Simulation summary

crystal & space group & case & method & remark & result & lab value \\
\hline
W4Se5Te3 & P3m1 & -1% biaxial strain in the (0001) plane & rev-vdW-DF2 & doubtful: the gap is so narrow that the bands may be inverted & directionally averaged hole effective mass (harmonic mean) 1.669 m_e & - \\
AgSn & P4mm & - & r2SCAN & - & cell volume per atom 22.0 Å³/atom & - \\
Na2CuF4 & P21/c & -1.2% biaxial strain parallel to (010) & HSE06 & - & calculated band gap 4.87 eV & - \\
HfZr2NbSe8 & P2/m & - & LDA & - & calculated band gap 0.00 eV & - \\
MgLi3 & Pm-3m & - & LDA & doubtful & mean Fermi velocity ⟨vF⟩ 7.417 10⁵ m/s & - \\
GeC & P63/mmc & -3.6% uniaxial strain along [0001], other dimensions held & GFN1-xTB (tight binding) & doubtful: it relaxed to a cell whose proportions differ from the given one's by over 8% & lowest zone-centre optic mode frequency (negative when imaginary) 21.52 1/cm & - \\
HCl (hydrogen chloride) & Pnma & under 6 GPa pressure & TASK & - & calculated min. direct gap 6.435 eV & - \\
perovskite potassium trifluorozincate & Pm-3m & -1.2% biaxial strain parallel to (110) & PET-OMat-S (machine-learned potential) & - & cell volume per atom 13.9 Å³/atom & unstrained KZnF3 (Pm-3m): volume = 13.29 Å³/atom (diffraction) \\
ZrTaPt8 & Cmmm & - & SCAN & doubtful: it includes the strain energy of another functional's geometry & heat of formation -0.44 eV per atom & - \\
TaW7 & P4/mmm & -1% biaxial strain in the (100) plane & N12 & - & calculated band gap 0.00 eV & - \\
Gd3TiO & P-4m2 & at the lattice parameters of Gd3ZrO & PBEsol & doubtful & K0 66 GPa & - \\
EuTaSe4 & C2/c & - & r2SCAN & - & electronic DOS in a window of about ±0.4 eV centered on the Fermi energy 0.691 states/eV per atom; spin polarisation of the electronic states near the Fermi level 66.99 %; largest single-site spin moment (m_max) 6.282 Bohr magnetons & - \\
Sn5Pb2Si3 & Imm2 & +1% biaxial strain parallel to (001) & r2SCAN & - & longest Sn–neighbour distance in the first coordination sphere 2.880 Å & - \\
Fe3Zn & R-3m & ferromagnetic configuration & r2SCAN & - & net magnetization 2.08 μB/atom & - \\
RbScGaF7 & Amm2 & - & GW (G0W0@r²SCAN) & - & onset energy of strong light absorption (abs. coeff. 10/μm) 10.11 eV; 589 nm reflectivity 3.238 %; index of refraction at 589 nm 1.439; extinction coefficient at 589 nm 0.000; index of refraction at 193 nm 1.506; extinction coefficient at 193 nm 0.000 & - \\
CuAgAl2Te4 & Aem2 & - & HSE06 & doubtful: it includes the strain energy of another functional's geometry & ΔE relative to the I-4 configuration 42.58 meV per atom & - \\
MoNi2Ga & P4/mmm & - & rMS-RPBEl & - & electronic DOS in a window of about ±0.2 eV centered on the Fermi energy 0.798 states/eV per atom; mean Fermi velocity ⟨vF⟩ 3.823 10⁵ m/s & - \\
hcp krypton & P63/mmc & - & rev-vdW-DF2 & - & cell volume per atom 46.3 Å³/atom & - \\
PuGe3 & Pm-3m & - & OFR2 & not the ground state & net magnetization 0.00 μB/atom & - \\
Ba3Ga2Ge2 & Immm & - & HISS & - & cell volume per atom 31.1 Å³/atom & - \\
Sn2PtS3Se3 & P3m1 & at 1.5 GPa & CAM-B3LYP & doubtful: the step to a band edge, which was taken from another method's bands, may not hold here & calculated band gap 3.29 eV & - \\
CuNi2InSb & P3m1 & - & PBEsol & - & K0 131 GPa & - \\
NaBaVF6 & P312 & -0.5% biaxial strain parallel to (0001) & HSE06 & - & largest single-site spin moment (m_max) 1.869 Bohr magnetons; E_strained − E_unstrained 0.235 meV per atom; avg. in-plane stress (+ = tension) -0.327 GPa & - \\
K2LiGaF6 & Fm-3m & under 7.5 GPa pressure & vdW-DF3-opt2 & - & CBM effective mass 0.72 m_e & - \\
C4H5ClN2O4 & P21/c & under 6 GPa pressure & r²SCAN+D3(BJ) & - & calculated min. direct gap 3.559 eV & - \\
FeMn3Pt3 & P1 & - & TASK & - & calculated band gap 0.00 eV & - \\
Ba4TiSn2RuO12 & R-3m & - & r2SCAN & - & net magnetization 0.10 μB/atom & - \\
InTe2 & P-3m1 & +1% biaxial strain in the (10-10) plane & r2SCAN & - & unit cell dimension c 5.679 Å; mass per unit volume 6.608 g/cm^3; mean NN distance 2.992 Å; smallest first-neighbour distance of tellurium 2.992 Å; longest Te–neighbour distance in the first coordination sphere 3.465 Å; strain perpendicular to the (10-10) plane -0.899 % & - \\
ZrW2PtS8 & P3m1 & - & r²SCAN+rVV10 & - & heat of formation -0.85 eV per atom & - \\
Cd2HfZrN4 & Imma & 62% unlike-species pairs, Imma ordering & r2SCAN & - & electronic DOS in a window of about ±0.4 eV centered on the Fermi energy 0.090 states/eV per atom; ΔE relative to the P2/m configuration 112.5 meV per atom & - \\
Cs3RbO8 & C2 & - & PBEsol & - & cell volume per atom 20.9 Å³/atom & - \\
Cs2MnF5 & P4/mmm & +1.5% biaxial strain parallel to (001) & PBEsol & not the ground state & largest single-site spin moment (m_max) 3.645 Bohr magnetons; MAE (positive for easy axis) 0.131 meV per atom; volumetric magnetocrystalline anisotropy Kmc (positive for easy axis, negative for easy plane) 0.974 MJ/m³; element-resolved orbital moment for the most magnetic element -0.033 Bohr magnetons; E_strained − E_unstrained 0.373 meV per atom; avg. in-plane stress (+ = tension) 0.518 GPa & - \\